Within PBEsol, SnSeO5 (C2/c) (at 3 GPa) is found to have a directionally averaged hole effective mass (harmonic mean) of 2.664 m₀ and a median photon energy hν for optical transitions of 8.142 eV. Within r2SCAN, tetragonal AlCuNi2 (P4/mmm, tetragonal) is found to have a ΔH_f of -0.39 eV per atom. In experiments on AlCuNi2 (alloy, Pm-3m), the formation enthalpy is -155.6 kJ/mol (high-temperature direct reaction calorimetry). Within AM05, tetragonal Al2ScLaO6 (P4/mmm, tetragonal) ([100], [001] shear strain component = +1.5%) is found to have an electron band mass of 0.71 m₀. monoclinic Ni3Pt4Co2 (C2/m, monoclinic) was studied in BEEF-vdW (remark: doubtful: it includes the strain energy of another functional's geometry), where its ΔH_f equals -0.01 eV per atom. cubic cadmium oxide (Fm-3m, cubic) ((001) in-plane biaxial strain of +0.8%) was studied in optB86b-vdW, where its average volume per atom equals 13.4 A^3/atom. Experiment gives unstrained CdO (Fm-3m) a volume of 12.95 Å³/atom (diffraction). tetragonal Tl2VF4 (I4/mmm, tetragonal) (-3% biaxial strain parallel to (110), zero out-of-plane strain) was studied in PBEsol, where its near-Fermi-level density of states (DOS, window half-width ≈ 0.2 eV) equals 0.442 states/eV per atom, its spin polarisation near the Fermi level equals 72.42 %, its largest local magnetic moment (spin contribution) equals 1.906 μ_B, its energy relative to the unstrained structure equals 12.22 meV/atom and its half-trace of the in-plane stress tensor (compression negative) equals -4.058 GPa. Re3S4Se2 (P3m1) was studied in vdW-DF2, where its theoretical VBM–CBM gap equals 0.00 eV. Within PBEsol, rhombohedral ZnHgSSe (R3m, rhombohedral) ((0001) in-plane biaxial strain of -3%) is found to have an energy relative to the unstrained structure of 13.11 meV/atom and a half-trace of the in-plane stress tensor (compression negative) of -2.930 GPa. Within HSE06, tetragonal Mo3Ta5 (P4/mmm, tetragonal) is found to have an average volume per atom of 16.9 A^3/atom. Within PBEsol, Hf6MoCo5 (Immm) is found to have an average volume per atom of 15.4 A^3/atom. Within r²SCAN+D3(BJ), monoclinic C2H6Hg (P21/c, monoclinic) (pressurized to 1.5 GPa) (remark: doubtful) is found to have a directionally averaged hole effective mass (harmonic mean) of 1.668 m₀. Within r2SCAN, tetragonal W2CdSrO8 (I-4, tetragonal) is found to have a ΔH_f of -2.45 eV per atom. Within HSE06, tetragonal Al5NiCoRu3 (P4mm, tetragonal) (pressurized to 12 GPa) is found to have a near-Fermi-level density of states (DOS, window half-width ≈ 0.2 eV) of 0.286 states/eV per atom. Within MACE-MPA-0 (machine-learned potential), orthorhombic ZrYNO2 (I212121, orthorhombic) is found to have an average volume per atom of 13.7 A^3/atom. triclinic MoSeTe (P1, triclinic) was studied in rev-vdW-DF2, where its ΔH_f equals -0.38 eV per atom. C6Br6 (P21/c) was studied in rVV10, where its average volume per atom equals 20.6 A^3/atom. Within r2SCAN, orthorhombic Pt2La2SiGe3 (Amm2, orthorhombic) (ε_[001] = +1.5%, uniaxial) is found to have an average volume per atom of 20.9 A^3/atom. rhombohedral zirconium titanate (R-3m, rhombohedral) was studied in r²SCAN+rVV10 (remark: doubtful: it includes the strain energy of another functional's geometry), where its ΔH_f equals -3.46 eV per atom. In the lab, ZrTiO4 (alloy, Pbcn) shows a formation enthalpy of -2024 kJ/mol (298 K, oxide-melt solution calorimetry). Within HSE06, hexagonal gadolinium oxide (P-3m1, trigonal) ((11-20) in-plane biaxial strain of -0.8%) is found to have a magnetic moment of 2.80 μ_B/atom. Within r2SCAN, orthorhombic Ru2La2MgLiSi4 (C222, orthorhombic) ((001) in-plane biaxial strain of -1.5%) is found to have a near-Fermi-level density of states (DOS, window half-width ≈ 0.2 eV) of 0.673 states/eV per atom, an energy relative to the unstrained structure of 4.849 meV/atom and a half-trace of the in-plane stress tensor (compression negative) of -2.862 GPa. monoclinic SnGe2SSe5 (Cm, monoclinic) ((001) in-plane biaxial strain of +0.8%) was studied in rev-vdW-DF2, where its average volume per atom equals 23.8 A^3/atom. Within PBEsol, cubic TiAg3NaTe4 (P-43m, cubic) is found to have a ΔH_f of -0.40 eV per atom. CoAg2Al2 (R3m) (no spin) was studied in r2SCAN (remark: doubtful: it includes the strain energy of another functional's geometry), where its relative energy (reference: run with ferromagnetic initial moments) equals 307.1 meV per Co atom. C12H8AuN5O3 (C2) was studied in rVV10 (remark: doubtful), where its directionally averaged hole effective mass (harmonic mean) equals 2.459 m₀.